Compound; Space group; System; Method; Remark; Result; expt.
La2SiBr2; C2/m; temperature: 1200; PET-MAD, by classical dynamics at 300 K; -; αL(300 K) from MD with a universal MLIP 13.9 ppm/°C; -
Na3Lu2P3O12; C2/c; -; r2SCAN meta-GGA; -; static k value 8.5; -
Nb6Cu4Ga3; P212121; -; r2SCAN meta-GGA; -; "signed spin polarisation of the current (majority +, minority −) 0.0 %; minimum plasma frequency over all directions 1.13 eV; plasma frequency maximized over polarization directions 1.39 eV; resistivity–mean free path product 42.2 10⁻¹⁶ Ω m²; ρ × λ (best axis) 35.6 10⁻¹⁶ Ω m²; ρλ along the worst axis 47.4 10⁻¹⁶ Ω m²"; -
YGaS2; R-3m; -; r2SCAN+rVV10; -; ΔEf -1.53 eV per atom; -
Cs2GeTe3; C2/m; -; r2SCAN+rVV10; -; "elastic shear modulus 4.2 GPa; E 11.1 GPa"; -
GaInTeO6; P312; -; BEEF-vdW; -; density 6.28 g/cc; -
ZnCa; Cmcm; wavelength: 555, thickness: 10; PBEsol, for the best-conducting or the mean polarisation; above a zero of ε1 at 3.63 eV that is too damped to count; lowest plasmon energy ħω_p (highest-conductivity or averaged polarization) 10.33 eV; -
CaRhSb; Pnma; -; r2SCAN meta-GGA; -; calculated VBM–CBM gap 0.00 eV; -
Nb2CaSrO6; Pmc2_1; -; r2SCAN meta-GGA; -; cell volume per atom 12.7 Å3/atom; -
InGe7; P-43m; -; PBEsol with the coupling to phonons; -; electronic heat capacity coefficient γel 12.69 mJ/(mol K²); -
HgCu2SiSe4; I-42m; -; HSE06 hybrid DFT; -; calculated smallest direct gap 0.93 eV; -
AlLiSiO4; I-4; -; a learned potential, harmonic, on a structure that the potential relaxed and DFT didn't; -; "frequency of the softest zone-centre optic mode with a machine-learning interatomic potential (negative when imaginary) 249 cm-1; maximum phonon frequency at Γ from a machine-learned interatomic potential (no NAC) 950 cm-1; lowest phonon frequency at cell-doubling wavevectors from a machine-learning potential (negative if imaginary) 87 cm-1; imaginary soft-mode frequency from an ML potential (most negative value, 0 if none) 0 cm-1; upper limit of the phonon spectrum predicted by an ML potential 1105 cm-1; average vibrational frequency calculated with a machine-learned force field 512 cm-1"; -
AgYLa; Pnma; -; r2SCAN meta-GGA; -; ΔEf -0.16 eV per atom; -
Pb2Pd3S2; R-3m; -; r2SCAN+rVV10; -; "density 9.30 g/cc; E_hull (compound itself excluded from the hull) 7 meV/atom; crystal binding energy relative to isolated atoms 4.15 eV per atom; density of states at the Fermi energy 0.29 per eV per atom"; Pb2Pd3S2 (laflammeite, monoclinic): density 9.41 g/cm³ (natural mineral, calculated from X-ray cell)
AlRhSi; Pnma; -; r2SCAN meta-GGA; -; "density 6.07 g/cc; E_hull (compound itself excluded from the hull) 137 meV/atom; crystal binding energy relative to isolated atoms 5.21 eV per atom; density of states at the Fermi energy 0.41 per eV per atom"; -
sodalite-type Al6Ca4O13; -; -; r2SCAN meta-GGA; -; "density 2.59 g/cc; E_hull (compound itself excluded from the hull) 38 meV/atom; crystal binding energy relative to isolated atoms 6.19 eV per atom"; density 2.5 g/cm³ (sodalite type, single crystal, directly measured density)
Ac3La3B2N7; Cm; -; r2SCAN+rVV10; -; "signed spin polarisation of the current (majority +, minority −) 0.0 %; rms Fermi velocity 4.91 10⁵ m/s; minimum plasma frequency over all directions 1.16 eV; resistivity–mean free path product 80.2 10⁻¹⁶ Ω m²; ρ × λ (best axis) 44.1 10⁻¹⁶ Ω m²; ρλ along the worst axis 174.2 10⁻¹⁶ Ω m²"; -
Pd2Ba; P6_3/mmc; -; r2SCAN meta-GGA; -; ΔEf -0.60 eV per atom; -
PbBiO; P21/m; -; HSE06 hybrid DFT; -; calculated smallest direct gap 0.73 eV; -
Ba5In5Bi; P-6m2; -; r2SCAN meta-GGA; -; "density 6.06 g/cc; E_hull (compound itself excluded from the hull) 36 meV/atom; crystal binding energy relative to isolated atoms 2.94 eV per atom; density of states at the Fermi energy 0.23 per eV per atom"; -
W2BiNaO8; I-4; -; r2SCAN+rVV10; -; static k value 25.1; Na0.5Bi0.5WO4 (tetragonal scheelite, I41/a): static permittivity 25.7 (ceramic, TE01delta dielectric resonator)
GaMgF3; R3m; -; r2SCAN meta-GGA; -; "Fröhlich electron–LO-phonon coupling constant α for the conduction band 3.98; large electron polaron binding energy 175.6 meV; Fröhlich αh 8.47; average energy of the polar LO modes 42 meV; electronic dielectric constant used for the polaron calculation 3.08; static dielectric constant ε0 in the Fröhlich polaron model 27.4"; -
Zn2SeS; Cmmm; -; a calculation of effective masses (r2SCAN on HSE06's structure, without spin-orbit coupling); -; "effective hole mass mh* along the direction of smallest mass 0.806 m₀; hole effective mass in the heaviest direction 1.617 m₀; separation ΔE between the top valence band and the next lower band at the hole band edge 0.03 eV"; -
RbTlSe; P4/nmm; -; r2SCAN+rVV10; -; ΔEf -0.83 eV per atom; -